## rhombohedral BiO$_{6}$Sc$_{3}$ [No. 148]
PBEsol results
cell volume per atom: 13.6 Å³/atom

## orthorhombic AlCu$_{3}$Nb [No. 63], +0.75% uniaxial strain along [001]
r2SCAN results
cell volume per atom: 13.5 Å³/atom

## tetragonal HfZn$_{3}$Zr$_{2}$ [No. 139], I4/mmm order with 67% unlike pairs
PBEsol results
cell volume per atom: 17.6 Å³/atom

## trigonal GeSi$_{7}$Sn$_{4}$ [No. 156]
r2SCAN results
cell volume per atom: 24.8 Å³/atom

## CaInF6 [Fm-3m], -3% biaxial strain in the (001) plane
PBEsol results
cell volume per atom: 18.9 Å³/atom

## BaLaP2O8 [P-3m1]
r2SCAN results
cell volume per atom: 17.1 Å³/atom

## UMn2 [Cmcm]
LDA results
cell volume per atom: 13.3 Å³/atom
expt.: UMn2 (Fd-3m): volume 15.36 Å³/atom (diffraction)

## cubic HfSTe [No. 216]
PBEsol0 results
cell volume per atom: 27.3 Å³/atom

## hexagonal Pd$_{2}$SbZr [No. 194]
MS-B86bl results
cell volume per atom: 18.5 Å³/atom

## tetragonal AgCuPS$_{4}$ [No. 82], +1.5% biaxial strain in the (001) plane
r2SCAN results
cell volume per atom: 21.7 Å³/atom

## RuAgF6 [R-3], -1.2% uniaxial strain along [0001]
PET-OMat-S (machine-learned potential) results
cell volume per atom: 16.5 Å³/atom

## cubic CuNi$_{2}$Pb [No. 225]
r2SCAN results
cell volume per atom: 13.7 Å³/atom

## InGaAl5P7 [R3m]
HSE06 results
cell volume per atom: 21.2 Å³/atom

## Pt$_{7}$LuCa$_{2}$P$_{3}$ [I$\bar{4}$m2, No. 119]
SG4 results
cell volume per atom: 17.0 Å³/atom

## hexagonal AlLiO$_{2}$ [No. 194], at 12 GPa
CHGNet 0.3.0 (machine-learned potential) results
cell volume per atom: 9.3 Å³/atom
expt.: AlLiO2 (P41212) at ambient pressure: volume 10.52 Å³/atom (diffraction)

## monoclinic C$_{4}$O$_{2}$Se$_{4}$ [No. 14]
BEEF-vdW results
cell volume per atom: 22.6 Å³/atom